1. cubic Sr2TiPbO6 (Fm-3m): LAK electron effective mass 0.37 m_0
2. monoclinic SiGe5N8 (Pm), -0.75% strain applied along the [001] axis: GGA-PBEsol (remark: without LO-TO splitting) highest optical phonon frequency at Γ 942 cm⁻¹
3. tetragonal EuIn2Si2 (P4mm), +1.2% strain applied along the [001] axis: GGA-PBEsol mean lateral strain ε_lat -0.276 %
4. tetragonal GeSi2 (I-4m2): PET-OMat-S (machine-learned potential) (remark: without LO-TO splitting) highest optical phonon frequency at Γ 472 cm⁻¹
5. ZrPtS4 (P2/m), +0.8% biaxial strain in the (100) plane: PBE+D3(BJ) computed bandgap energy 0.6 eV
6. Bi2ScSbSe2Te4, sheet: HSE (remark: doubtful) ionization potential (IP) 5.8 eV
7. cubic InPb (Pm-3m), with the lattice vectors of LiPb: PET-OMAD-S (machine-learned potential) (remark: without LO-TO splitting) highest optical phonon frequency at Γ 134 cm⁻¹
8. rhombohedral Zn6Bi3As (R-3m): r²SCAN density 7.198 g/cm^3, mean nearest-neighbor separation 2.622 Å, unit-cell edge length a 8.663 Å, lattice parameter c 11.65 Å, average of the 6 shortest interatomic distances from the Bi site 2.818 Å
9. lime (CaO): DFT-LDA cell volume per atom 13 Å3/atom [observed: volume = 13.95 Å³/atom (298 K, diffraction)]
10. defect chalcopyrite zinc gallium sulfide: PW91 computed bandgap energy 2.3 eV
11. rhombohedral BaSrHfZrO6 (R-3m), -1% strain applied along the [1-100] axis: GGA-PBEsol (remark: doubtful) orientationally averaged effective hole mass (harmonic average) 1.184 m_0
12. YSc3AlN5 (R3m): r²SCAN cell volume per atom 11 Å3/atom